DFT results

| crystal | symmetry | system | functional | remark | result | experiment |
|---|---|---|---|---|---|---|
| ScRu3Sn2 | P-3m1 | - | MACE-MPA-0 (machine-learned potential) | - | elastic constant C44 87.82 GPa; Poisson's ratio (Hill average) 0.293; longitudinal speed of sound in a polycrystal 5.524 km/s; transverse speed of sound in a polycrystal 2.988 km/s; elastic Debye temperature 389.4 K | - |
| U2N2Te | I4/mmm | (101) surface, 3.7 Å film | DFT-PBEsol | - | computed band gap 0.00 eV | - |
| Sc₂Hf₂CoIrCu₂ | P4̄m2 | - | BEEF-vdW | - | density of states within about 0.4 eV of the Fermi level 0.741 states/eV per atom | - |
| ilmenite CdSnO₃ | - | neutral cadmium on the tin site, 40-atom cell | DFT-r2SCAN | - | net spin moment of the cell 2 μB; largest spin moment on one atom 0.264 μB | - |
| TiSi₃TaC₅ | P3m1 | - | DFT-r2SCAN | - | lattice constant a 3.186 Å; lattice constant c 13.28 Å | - |
| Pt4SSe4Te3 | P1 | P substituting for Se (site 4 of 4), 1 in 8 | rVV10 | - | lattice constant a 3.909 Å; lattice constant b 6.737 Å; lattice constant c 11.29 Å; mean distance from the doped site to its 3 nearest neighbours 2.437 Å; change in volume per atom -1.218 % | - |
| TaMoN | P4/nmm | lithium at the molybdenum position, 1 in 8 | MS-PBEl | - | density of states within about 0.4 eV of the Fermi level 0.343 states/eV per atom | - |
| MgSb₂F₈ | C2/m | sheet, 1 layer | SCAN+rVV10 | - | ionization potential 7.20 eV | - |
| BeSiP2 | Pmn21 | - | SOGGA11 | - | formation energy -0.40 eV/atom | - |
| FeIr₂ | P3̄m1 | - | DFT-PBEsol | - | longitudinal speed of sound in a polycrystal 5.508 km/s; transverse speed of sound in a polycrystal 3.226 km/s; elastic Debye temperature 450.6 K | - |
| Ba₂Pt₆GaGe | R3̄m | neutral platinum monovacancy, 30-atom cell, from the pure elements | r2SCAN+D3(BJ)-ATM | - | formation energy 1.11 eV | - |
| Li₂MnTeO₆ | C2 | (100) slab, 4.7 Å film | HISS | doubtful: it includes the strain energy of another functional's geometry | surface energy 0.99 J/m2 | - |
| scheelite LuVO₄ | - | - | DFT-r2SCAN | - | volume 11.3 Å³/atom | LuVO4 (I41/amd): volume = 12.80 Å³/atom (298 K, diffraction) |
| Sc₄PSe₂S | P2/m | neutral selenium on the sulfur site, 32-atom cell, from the pure elements | r2SCAN+SOC | doubtful: it includes the strain energy of another functional's geometry | formation energy 0.69 eV | - |
| Te | P3₁21 | (0001) slab, 9.9 Å film | DFT-HSE06 | - | computed band gap 0.00 eV | bulk Te (P3121): band gap = 0.34 eV (298 K) |
| BaPd₂Ga | R3̄m | (112̄0) slab, 8.8 Å film | DFT-PBEsol | - | surface energy 0.94 J/m2 | - |